First-principles data

tetragonal Mg5NiIn (#123) was studied in PBEsol (remark: without LO-TO splitting), where its top optical phonon equals 281 cm-1. Within vdW-DF3-opt2, trigonal TiPt2S2Se4 (#164) (under biaxial strain of -2% in the (0001) plane) is found to have a density of states within about 0.2 eV of the Fermi level of 0.283 states/eV per atom. orthorhombic MnNi5Zn6 (#71) was studied in r²SCAN, where its net moment equals 0.31 μB/atom. trigonal ordered Cd0.25Mg0.75S0.625Te0.375 (#156) (under biaxial strain of -0.5% in the (0001) plane) was studied in TASK, where its mean electron mass equals 0.40 m_e. rhombohedral Li3VS3Te (#160) was studied in DD-RSH-CAM, where its calculated smallest direct gap equals 4.051 eV. tetragonal CaLaSe2 (#123) (+1.5% (001) biaxial strain, out-of-plane dimension fixed) was studied in HSE06, where its density of states within about 0.2 eV of the Fermi level equals 0.265 states/eV per atom, its mean Fermi velocity equals 8.610 10⁵ m/s, its energy relative to the unstrained cell equals 6.302 meV/atom and its mean in-plane stress, positive in tension equals 2.358 GPa. Within LDA, monoclinic C3H9ISn (#11) (at 1.5 GPa) is found to have a calculated smallest direct gap of 3.390 eV. Within PET-OMAD-S (machine-learned potential), rhombohedral ordered Sn0.5Ge0.5S (#166) is found to have an energy of formation of -0.36 eV/atom. cubic SnHg3S4 (#215) (under biaxial strain of +1% in the (001) plane) was studied in PBEsol, where its energy relative to the unstrained cell equals 0.538 meV/atom and its mean in-plane stress, positive in tension equals 0.319 GPa. orthorhombic NbSn2 (#70) (at 4 GPa) was studied in r²SCAN, where its longest distance from Sn to its first shell of neighbours equals 3.612 Å and its change in volume equals -3.472 %. Within PBEsol+DMFT, cubic WMn4Al (#216) is found to have a largest lasting moment of a d shell in the paramagnet of 0.601 μB, a largest instantaneous moment of a d shell of 2.037 μB and a mass enhancement of the quasiparticles of 1.635. tetragonal InGaAlP3 (#107) was studied in r²SCAN, where its energy of formation equals -0.17 eV/atom. Within PBEsol+SOC, trigonal Gd2CN2O2 (#164) (keeping the Nd2CN2O2 lattice) is found to have a net moment of 1.99 μB/atom. Within LAK, orthorhombic ordered AlP0.2As0.8 (#44) (remark: doubtful: it includes the strain energy of another functional's geometry) is found to have an energy of formation of -0.61 eV/atom. Within r²SCAN, SrNb2O6 (Pmma) is found to have an onset of strong absorption (10 per μm) of 3.548 eV, a reflectance at 589 nm of 17.33 %, a refractive index at 589 nm of 2.426, an extinction coefficient at 589 nm of 0.000, a refractive index at 193 nm of 1.583 and an extinction coefficient at 193 nm of 1.048. Within PBEsol, rhombohedral Eu3HgSTe3 (#160) (under biaxial strain of +1% in the (11-20) plane) is found to have a density of states within about 0.2 eV of the Fermi level of 1.894 states/eV per atom, a spin polarisation near the Fermi level of 92.00 %, a largest spin moment on one atom of 6.799 μB, an energy relative to the unstrained cell of 1.250 meV/atom and a mean in-plane stress, positive in tension of 0.667 GPa. orthorhombic Cu2AlBS4 (#42) was studied in r²SCAN, where its median energy of the optical transitions equals 6.447 eV and its energy relative to the I-4 order equals 37.26 meV/atom. Within r2SCAN+D3(BJ), C6H14Se5 (C2) (at 3 GPa) (remark: doubtful) is found to have a hole mass (harmonic mean over directions) of 1.337 m_e. Within LDA, hexagonal In2PbC (#194) is found to have an energy of formation of 0.65 eV/atom. tetragonal Ti4TaGe5 (#123) was studied in r²SCAN, where its reflectance at 589 nm equals 64.66 %, its refractive index at 589 nm equals 2.735, its extinction coefficient at 589 nm equals 4.123 and its extinction coefficient at 193 nm equals 2.773. Within PET-OMAD-S (machine-learned potential), CuGeO3 (P21/c) (+1.5% biaxial strain in the (001) plane) is found to have an energy relative to the unstrained cell of 3.120 meV/atom and a mean in-plane stress, positive in tension of 3.123 GPa. rhombohedral MgLa2CrO6 (#148) was studied in HSE12s, where its net moment equals 0.20 μB/atom. Within PBEsol, orthorhombic LaZr2Pb (#63) (keeping the LaZr2Sn lattice) is found to have an elastic Debye temperature of 178.7 K. Within r2SCAN+D3(BJ)-ATM, tetragonal CO2 (#136) (P41212 starting geometry) is found to have a volume of 14.1 Å³/atom. In experiments on CO2 (Pa-3), the volume is 14.82 Å³/atom (150 K, diffraction).